Within DFT-HSE06, potassium hexahydridoplatinate(IV) (K2PtH6) [Fm-3m, no. 225] (biaxial ε_∥ = +2.4%, (110) plane) is found to have a calculated band gap of 4.99 eV.
Mg3ZnS4 [Cmmm, no. 65] (under 6 GPa) was studied in r²SCAN+D4, where its calculated E_g (direct) equals 2.109 eV.
Within DFT-PBE, Cu2SSe [P-6m2, no. 187] is found to have a length of lattice vector a of 3.715 Å, a length of lattice vector c of 5.407 Å, a crystal density of 6.118 g/cc and a mean nearest-neighbour distance of 2.520 Å.
Within GLLB-SC, LiInCl4 [R-3m] is found to have a calculated band gap of 4.00 eV.
HfSiO4 [P-421m] was studied in DFT-PBEsol, where its calculated band gap equals 3.02 eV. Experiment gives HfSiO4 (amorphous) a band gap of 6.0 eV.
Within WC, hafnium titanate (HfTiO4) [Cmmm, no. 65] is found to have a calculated band gap of 2.14 eV. As measured, HfTiO4 (orthorhombic, Pbcn) has an optical gap of 3.42 eV (nanostructure, nanocrystalline sputtered film, allowed indirect transition, optical transmission).
SrFe2P4O14 [P-1, no. 2] (non-spin-polarized) was studied in DFT-r2SCAN (remark: doubtful: it includes the strain energy of another functional's geometry), where its relative energy vs. the run started from ferromagnetic order equals 1845 meV per Fe atom.
Within PET-MAD-S 1.6 (machine-learned potential), SiGe [Pmm2] (remark: without LO-TO splitting) is found to have a highest-frequency Γ mode without LO–TO splitting of 478 cm⁻¹. In experiments on Si0.5Ge0.5 (diamond-type random alloy, Fd-3m), the highest zone-centre phonon is 490 cm⁻¹ (film, 300 K, Raman scattering).
Within DFT (LDA), MgHgS2 [R3m] is found to have a m_e* of 0.10 m₀.
Within DFT-PBE, hexagonal BaVSe3 is found to have a DOS within ~0.2 eV of E_F of 0.769 states/eV per atom, a spin polarisation of the electronic states near the Fermi level of 69.68 % and a highest spin moment of any atom of 1.034 μ_B.
MgCdZn2S4 [Amm2, no. 38] (+3.6% (010) biaxial strain, out-of-plane dimension fixed) was studied in TPSS, where its calculated E_g (direct) equals 1.818 eV.
HgMnSSe [R3m, no. 160] was studied in DFT (LDA) (remark: doubtful: it includes the strain energy of another functional's geometry), where its formation energy equals -0.35 eV per atom.